Computed values

Task: estimate the HSE06 hybrid DFT result for HgSb2S4 (C2/m, No. 12).
Answer: calculated smallest direct band-gap energy Eg,dir 1.72 eV

Task: estimate the HSE06 hybrid DFT result for Ag2GaSe2I (I-4m2, No. 119).
Answer: calculated smallest direct band-gap energy Eg,dir 0.99 eV

Task: estimate the HSE06 hybrid DFT result for Ag2HgBr4 (silver tetrabromomercurate) (I-4, No. 82).
Answer: calculated smallest direct band-gap energy Eg,dir 2.40 eV

Task: estimate the HSE06 hybrid DFT result for Na2TeO4 (sodium tellurate) (Imma, No. 74).
Answer: calculated smallest direct band-gap energy Eg,dir 3.65 eV

Q: What does r²SCAN+rVV10 give for InGaS2 (P-1)?
A: The calculated smallest direct band-gap energy Eg,dir is 2.28 eV.

Q: What does HSE06 hybrid DFT give for Tl2BaSrF6 (P4mm, No. 99)?
A: The calculated smallest direct band-gap energy Eg,dir is 5.21 eV, the theoretical density is 5.75 g/cm³ and the decomposition energy (negative if stable) is 9 meV/atom.

Q: What does PBE0 give for Li3NbO4 (C2)?
A: The calculated smallest direct band-gap energy Eg,dir is 5.39 eV and the theoretical density is 4.03 g/cm³.

Task: estimate the HSE06 hybrid DFT result for CaAl2C2 (P-3m1, No. 164).
Answer: calculated smallest direct band-gap energy Eg,dir 2.76 eV

Task: estimate the HSE06 hybrid DFT result for B2SeS (R3m, No. 160).
Answer: calculated smallest direct band-gap energy Eg,dir 4.08 eV

As measured, RbIO3 (R3m) has a band gap of 4.0 eV (powder) and a density of 4.471 g/cm³ (305 K).
Q: What does HSE06 hybrid DFT give for RbIO3 (rubidium iodate) (R3m, No. 160)?
A: The calculated smallest direct band-gap energy Eg,dir is 4.26 eV, the calculated Eg^SOC is 4.07 eV, the theoretical density is 4.48 g/cm³ and the decomposition energy (negative if stable) is -103 meV/atom.

Q: What does HSE06 hybrid DFT give for Ba2PdTe (R-3m)?
A: The calculated smallest direct band-gap energy Eg,dir is 1.13 eV and the theoretical density is 5.32 g/cm³.

Q: What does HSE06 hybrid DFT give for LiSrBiSe3 (Imm2, No. 44)?
A: The calculated smallest direct band-gap energy Eg,dir is 1.36 eV.

Q: What does HSE06 hybrid DFT give for layered perovskite calcium pyroniobate (P21, No. 4)?
A: The calculated smallest direct band-gap energy Eg,dir is 4.59 eV.

In the lab, SiO2 (P42/mnm) shows an optical gap of 8.75 eV (single crystal, 290 K, optical absorption threshold).
Q: What does HSE06 hybrid DFT give for SiO2 (silica) (I-42d, No. 122)?
A: The calculated smallest direct band-gap energy Eg,dir is 7.72 eV.

Q: What does HSE06 hybrid DFT give for SrF2 (strontium fluoride) (P-62m, No. 189)?
A: The calculated smallest direct band-gap energy Eg,dir is 9.04 eV.

Q: What does HSE06 hybrid DFT give for Y2GeCl2 (R-3m, No. 166)?
A: The calculated smallest direct band-gap energy Eg,dir is 1.03 eV.

Task: estimate the HSE06 hybrid DFT result for FrLi(N3)2 (I-42d, No. 122).
Answer: calculated smallest direct band-gap energy Eg,dir 5.71 eV

Task: estimate the HSE06 hybrid DFT result for SrGaH5 (Pnma).
Answer: calculated smallest direct band-gap energy Eg,dir 4.75 eV

Q: What does r2SCAN meta-GGA give for InSn2Ta3O10 (P4/mmm, No. 123)?
A: The calculated smallest direct band-gap energy Eg,dir is 2.86 eV.

Task: estimate the HSE06 hybrid DFT result for Cs3Sc2Cl9 (R-3c, No. 167).
Answer: calculated smallest direct band-gap energy Eg,dir 5.40 eV

Q: What does HSE06 hybrid DFT give for Ba3ZrO5 (Amm2)?
A: The calculated smallest direct band-gap energy Eg,dir is 4.23 eV.

Task: estimate the HSE06 hybrid DFT result for K2PbSnO3 (R3m).
Answer: calculated smallest direct band-gap energy Eg,dir 2.07 eV and theoretical density 4.80 g/cm³

Q: What does HSE06 hybrid DFT give for KLiZn2As2 (P-3m1, No. 164)?
A: The calculated smallest direct band-gap energy Eg,dir is 1.19 eV.

Task: estimate the HSE06 hybrid DFT result for Cs2TeF6 (Fm-3m, No. 225).
Answer: calculated smallest direct band-gap energy Eg,dir 5.55 eV